Simulation summary

SevenNet-0 (machine-learned potential) gives In2Bi [P6/mmm] a formation energy per atom of 0.02 eV/atom.
PBEsol gives PtCo₃Si₄ [Amm2] (+0.5% (010) biaxial strain) a V/N of 11.8 Å³/atom.
PET-OMAD-S (machine-learned potential) predicts that In₂GaN₂As [P3m1] (ε_[0001] = -2%, uniaxial) has a V/N of 17.5 Å³/atom.
PBE predicts that BiInGa₂O₆ [R3] ([11̄00]–[0001] shear strain: +3.6%) has a mean nearest-neighbour distance of 2.041 Å, a minimum first-shell coordination distance d_min of Ga of 1.970 Å and a longest Ga bond length in the first coordination shell of 2.153 Å.
PBE gives wurtzite gallium arsenide (ε_[0001] = +0.75%, uniaxial) a strain energy E_s of 0.449 meV atom⁻¹ and a σ (uniaxial, tension positive) of 0.847 GPa.
HSE06@PBE gives Pb₃HfZr₂O₉ [Cmmm] a calculated direct band gap of 3.547 eV.
PET-MAD-S 1.6 (machine-learned potential) gives Zr₄Nb₃N₇ [C2/m] a bulk modulus B of 228 GPa.
SevenNet-0 (machine-learned potential) gives CSi₅ [P3m1] a V/N of 16.4 Å³/atom.
In the lab, BiFeO3 (R3c) shows an ordered moment of 4.11 μB (rhombohedrally distorted perovskite, single crystal, for Fe). WC predicts that bismuth ferrite [R3c] (remark: not the ground state) has an electronic DOS in a window of about ±0.2 eV centered on the Fermi energy of 0.606 states/eV per atom, a spin polarization near the Fermi level of -64.23 % and a largest local magnetic moment (spin contribution) of 2.731 μ_B.
PBEsol gives CoNiIn2 [P4/mmm] a formation energy per atom of -0.01 eV/atom.
PBEsol gives Ta5C2N3 [R-3m] an electronic DOS in a window of about ±0.2 eV centered on the Fermi energy of 0.387 states/eV per atom.
r²SCAN predicts that SrAl₂NbO₆ [I4̄2m] has a V/N of 10.0 Å³/atom.
PBE predicts that VCr3N4 [Pmmm] (remark: not the ground state; doubtful) has a formation energy per atom of -0.53 eV/atom.
LDA predicts that Ge₂PbC₃ [P3m1] (ε_[0001] = -1.5%, uniaxial) has an electronic DOS in a window of about ±0.2 eV centered on the Fermi energy of 0.044 states/eV per atom, a strain energy E_s of 3.215 meV atom⁻¹ and a σ (uniaxial, tension positive) of -5.315 GPa.
PBE predicts that Cd₄Se₃S [P4̄3m] has a calculated bandgap of 0.59 eV.
vdW-DF-cx gives Hf₂SiGe [Pmmm] a V/N of 17.9 Å³/atom.
PBE gives Ta₃VS₁₀ [P4mm] (1 GPa) a relative volume variation of -2.006 %.
PBE gives ScGaN2 [R-3m] (on the lattice of ScAlN2) a mean nearest-neighbour distance of 2.141 Å and an avg. NN distance at the Ga site (6 neighbors) of 2.124 Å.
Experimentally, Si3N4 (Fd-3m) has a band gap of 5.05 eV. r²SCAN gives willemite-II silicon nitride [I4̄3d] a calculated direct band gap of 4.933 eV.
SevenNet-l3i5 (machine-learned potential) predicts that Pb₃ZrTi₂O₉ [P4mm] (ε_[110] = +3%, uniaxial) has a V/N of 14.1 Å³/atom.
PET-OMat-S (machine-learned potential) predicts that GeSnPCl [R3m] (remark: doubtful: it relaxed to a cell whose proportions differ from the given one's by over 8%) has a VRH shear modulus G of 10.49 GPa, an E_Hill of 26.58 GPa, a stiffness matrix element C11 of 49.72 GPa, a stiffness matrix element C12 of 19.48 GPa, a stiffness matrix element C13 of 12.98 GPa and a stiffness matrix element C33 of 15.44 GPa.
PBE predicts that RbHgBr₃ [Pm3̄m] has a V/N of 36.1 Å³/atom.
When BP (F-43m) is measured, the volume is 11.68 Å³/atom (diffraction). rev-vdW-DF2 predicts that boron phosphide [P6₃/mmc] has a V/N of 15.8 Å³/atom.
PBE predicts that beta-GaInO₃ has a formation energy per atom of -1.72 eV/atom.